Calculated properties

## ScSi (Pm-3m)
DFT-r2SCAN results
crystal density: 3.32 g/cm³
formation energy with respect to competing phases: 493 meV atom⁻¹
E_coh: 4.72 eV atom⁻¹
electronic DOS g(EF): 1.14 per eV per atom
expt.: ScSi (CrB type, Cmcm): density = 3.36 g/cm³

## MnSr2TeO6 (C2/m)
r²SCAN+U results
crystal density: 5.78 g/cm³
formation energy with respect to competing phases: -37 meV atom⁻¹

## cubic perovskite TiEuO3
DFT-PBE results
modulus of elasticity in shear: 99.9 GPa
Young modulus: 252 GPa
expt.: Young's modulus = 280 GPa (from the resonant ultrasound elastic moduli of Li et al.)

## Rb2Ti2O5 (C2/c)
r²SCAN+U results
V/N: 15.6 Å³/atom